Formula; Space group; System; Functional; Remark; Result; measured
H8Co3P2O12; P21/c; -; TPSSh; -; highest spin magnetic moment among all atomic sites 2.711 μ_B; -
Mn2O3; R-3; -1% biaxial strain in the (0001) plane; PBEsol; -; "highest spin magnetic moment among all atomic sites 4.597 μ_B; E_strained − E_unstrained 1.871 meV per atom; average in-plane stress (tensile positive) -2.538 GPa"; unstrained Mn2O3 (Pbca): ordered moment 3.1 μB (for Mn, 2 K, neutron powder diffraction)
Mo2AuSe4; Fd-3m; -; HSE03; not the ground state; highest spin magnetic moment among all atomic sites 2.453 μ_B; -
Sr2FeZnO6; Fm-3m; at 9 GPa; HSE06; -; highest spin magnetic moment among all atomic sites 2.623 μ_B; -
TaTi2O6; P-31m; P-31m order with 33% unlike pairs; HSE06; -; highest spin magnetic moment among all atomic sites 0.740 μ_B; -
TiNi7; P-6m2; on the lattice of VNi7; LDA; -; highest spin magnetic moment among all atomic sites 0.207 μ_B; -
CoPt2Pd; P4/mmm; spins up-up-down-down; OFR2; -; highest spin magnetic moment among all atomic sites 1.883 μ_B; -
CuRhF6; P-3; -; HSE06; doubtful; highest spin magnetic moment among all atomic sites 1.202 μ_B; -
NaUO3; Pm-3m; -; r2SCAN; -; highest spin magnetic moment among all atomic sites 0.865 μ_B; NaUO3 (Pnma): ordered moment 0.2 μB (for U, roughly, at a low temperature, by neutron diffraction, on a powder)
PuO; R-3m; +2.4% uniaxial strain along [1-100], other dimensions held; PBEsol; -; "highest spin magnetic moment among all atomic sites 4.264 μ_B; uniaxial stress σ (positive in tension) 6.531 GPa"; -
GdSH; P4/nmm; at 2 GPa; r2SCAN; -; highest spin magnetic moment among all atomic sites 6.768 μ_B; -
C12H11Cl3CoN6; P-1; -; PBEsol+SOC; -; "highest spin magnetic moment among all atomic sites 2.407 μ_B; largest magnitude of the atomic orbital moment μ_L 0.165 μ_B"; -
ScCoC; P42/mmc; spins alternating (001) planes; r2SCAN-L; doubtful; highest spin magnetic moment among all atomic sites 0.051 μ_B; -
Rh2MnIn; P4/mmm; spins parallel; WC; -; highest spin magnetic moment among all atomic sites 3.708 μ_B; -
Ba3Tb2O5Cl2; I4/mmm; -1.2% biaxial strain in the (110) plane; HSE06; -; highest spin magnetic moment among all atomic sites 5.849 μ_B; -
Sc5Co4In; P4/mmm; -; HSE06; -; highest spin magnetic moment among all atomic sites 1.660 μ_B; -
Ga2CrTeO8; Cmmm; +2.4% biaxial strain in the (001) plane, other dimensions held; TM; -; "highest spin magnetic moment among all atomic sites 1.995 μ_B; E_strained − E_unstrained 15.23 meV per atom; average in-plane stress (tensile positive) 9.579 GPa"; -
Cs2LiCoF6; P-3m1; -; LDA+U; -; highest spin magnetic moment among all atomic sites 3.113 μ_B; -
wolframite-type NiMoO4; -; -; HSE06; -; highest spin magnetic moment among all atomic sites 1.731 μ_B; NiMoO4 (C2/m): ordered moment 1.45 μB (for Ni, 1.5 K, neutron powder diffraction)
W2Fe3Si; P63/mmc; spins parallel; WC; -; highest spin magnetic moment among all atomic sites 1.342 μ_B; -
YMn3Al3GaO12; R-3; spins 120° order; AM05; -; "highest spin magnetic moment among all atomic sites 3.134 μ_B; relative total energy (ferromagnetic start = 0) -28.80 meV per Mn atom"; -
Cs3RbRhO4; Cm; +5.4% shear strain between [010] and [100]; PBEsol+SOC; -; "highest spin magnetic moment among all atomic sites 1.518 μ_B; largest magnitude of the atomic orbital moment μ_L 0.091 μ_B"; -
EuCuSF; P4/nmm; -; TASK; -; highest spin magnetic moment among all atomic sites 6.604 μ_B; -
Ni2GeO4; Fd-3m; +1.5% uniaxial strain along [110]; r2SCAN; -; "highest spin magnetic moment among all atomic sites 1.660 μ_B; E_strained − E_unstrained 1.492 meV per atom; uniaxial stress σ (positive in tension) 3.460 GPa"; unstrained Ni2GeO4 (spinel, Fd-3m): ordered moment 2.2 μB (for Ni, neutron diffraction)